Calculated properties

Fe2Pt2SnSb (space group R3m) / PET-OMat-S (machine-learned potential) / minimum optical phonon frequency ω_min at the Γ point (imaginary modes negative) 49.63 cm-1
Ru3LaSi2 (space group P6/mmm), +1.5% axial strain in the [0001] direction / GGA-PBE / volume per atom 16.9 A^3/atom [measured: unstrained Ru3LaSi2 (P63/m): volume = 16.55 Å³/atom (diffraction)]
WTe2, two-dimensional (2D) nanosheet, +2% in-plane biaxial strain / SevenNet-0 (machine-learned potential) / strain energy 5.555 meV per atom / avg. in-plane σ2D (tension > 0) 1.152 N/m
AlAgNF (space group P3m1) / TPSS / calculated bandgap 0.00 eV
Ta2O5 (space group Pmmn), +0.75% (001) biaxial strain / PET-OMat-S (machine-learned potential) (remark: without LO-TO splitting) / highest Γ-point phonon frequency 947 cm-1
O3-ScNaO2, +1.5% (0001) biaxial strain / rSCAN / strain energy 5.255 meV per atom / average in-plane stress (tensile positive) 4.934 GPa
VZrN2 (space group P4/mmm) / MS2 (remark: doubtful) / enthalpy of formation -1.46 eV/atom
CoRu4 (space group R-3m), biaxially strained by +2.4% in the (0001) plane, cell otherwise fixed / PET-OMat-S (machine-learned potential) / strain energy 28.80 meV per atom / average in-plane stress (tensile positive) 13.64 GPa
Na2MgC2O6 (space group R-3) / r²SCAN / minimum optical phonon frequency ω_min at the Γ point (imaginary modes negative) 108.2 cm-1 / average ε∞ 2.413 / polarization-averaged long-wavelength refractive index 1.553 / extraordinary minus ordinary refractive index -0.149 [measured: refractive index = 1.45 (eitelite, at 589 nm, along c)]
Ge2SbAlS5, two-dimensional (2D) nanosheet, -1.6% in-plane biaxial strain / GGA-PBEsol / calculated Eg^dir 0.774 eV
Ba2PCl (space group R-3m) / HSE06@PBE / calculated Eg^dir 1.698 eV
AgCl (space group P63mc) / MACE-MPA-0+D3(BJ) (machine-learned potential) / volume per atom 26.7 A^3/atom [measured: AgCl (Fm-3m): volume = 21.33 Å³/atom (diffraction)]
MoTaN2 (space group P-3m1), -1.6% (10-10) biaxial strain / GGA-PBE / volume per atom 10.3 A^3/atom
HfZrN2 (space group C2/m) / GGA-PBE / density of states within about 0.4 eV of the Fermi energy 0.319 states/eV per atom
CsCuVN2 (space group P-4m2) / DFT-LDA / density of states within about 0.2 eV of the Fermi energy 0.472 states/eV per atom / highest spin moment of any atom 0.001 Bohr magnetons / spin polarization near the Fermi level -1.44 %
PbGeZr2O6 (space group P4/mmm) / PBE+U (remark: doubtful) / electron effective mass m* 0.29 m0